Calculated properties

Ge2As2Te5 (space group P-3m1), P-3m1 atomic arrangement with 29% mixed pairs / r²SCAN / computed band gap 0.27 eV
hexagonal yttrium orthoaluminate / HSE06@PBE / computed smallest direct gap 5.764 eV
hexagonal ReB2 (space group P63/mmc), at 8 GPa / LDA / density of states within about 0.2 eV of the Fermi level 0.206 states/eV per atom
Co2Cu3Al2 (space group R3m), -0.5% biaxial strain in the (0001) plane / PET-OMat-S (machine-learned potential) / energy relative to the unstrained cell 0.483 meV/atom / mean in-plane stress, positive in tension -1.267 GPa
CaF2-type cobalt disilicide / AM05 / density of states within about 0.2 eV of the Fermi level 0.334 states/eV per atom / mean Fermi velocity 7.671 10⁵ m/s
Nb (space group Fm-3m) / PBE / density 8.241 g/cm³ / mean distance to the nearest neighbour 2.980 Å / lattice constant a 4.215 Å / shortest distance from Nb to another atom 2.980 Å [lab value: Nb (bc cubic, Im-3m): density = 8.57 g/cm³ (293 K)]
In3B2N5 (space group R3m) / PBE / density 6.077 g/cm³ / mean distance to the nearest neighbour 1.806 Å / lattice constant a 3.212 Å / lattice constant c 40.02 Å / mean distance from the B site to its 4 nearest neighbours 1.810 Å
K2TaNbO6 (space group P4/mmm), at 15 GPa / PBE / volume 12.2 Å³/atom
KLaNb2O6 (space group P4/mmm), -0.5% (100) biaxial strain / PBE / volume 13.2 Å³/atom
Li5Cr2Ni5O12 (space group C2) / PBE+U / lattice constant a 5.024 Å / lattice constant b 8.902 Å / lattice constant c 9.745 Å / β of the conventional cell 100.8 °
VNiP2S6 (space group C2) / rVV10 / mean distance from the Ni site to its 6 nearest neighbours 2.489 Å
Pt2GeSi (space group Pmma), +1.5% (001) biaxial strain / PBE / longest distance from Ge to its first shell of neighbours 2.645 Å / strain normal to the (001) plane -1.010 %
Mn (space group Fm-3m), started as fcc / MEAM (force field) / volume 12.5 Å³/atom [lab value: Mn (I-43m): volume = 12.20 Å³/atom (diffraction)]
Ge2SiN4 (space group Cc), -1.5% (100) biaxial strain / LDA / electron effective mass 0.37 m_e
CoNi2Cu (space group R3m), +2.4% [11-20] uniaxial strain, lateral dimensions fixed / PBE / magnetic moment 0.69 μB/atom
C40 titanium disilicide (space group P6222) / optB86b-vdW / density of states within about 0.2 eV of the Fermi level 0.422 states/eV per atom
HfTi2IrSi4 (space group Pm), +1.5% biaxial strain in the (001) plane / PBE / computed band gap 0.00 eV
CdGeCO (space group R3m) / SevenNet-0 (machine-learned potential) / volume 15.9 Å³/atom
Fe3HgC (space group Pm-3m) / LAK / magnetic moment 1.68 μB/atom
Cd2HgZnS4 (space group P3m1), -1.6% (0001) biaxial strain / PBE / electron effective mass 0.10 m_e
Nb2Mo2CN3 (space group P2/m), +2% uniaxial strain along [010] / SevenNet-0 (machine-learned potential) / volume 10.8 Å³/atom
CoPt2Ni3Si6 (space group P4mm) / optB88-vdW / density of states within about 0.4 eV of the Fermi level 0.317 states/eV per atom
ferrosoferric oxide (Fe3O4) (space group Fd-3m), -1.6% (110) biaxial strain / TPSS (remark: not the ground state) / magnetic moment 0.86 μB/atom [lab value: unstrained Fe3O4 (magnetite, Fd-3m): saturation moment per atom = 0.586 μB (0 K)]
W2MoSi6 (space group C222), -0.5% (001) biaxial strain / PBEsol / lowest optical phonon at the zone centre (negative if imaginary) 156.5 cm⁻¹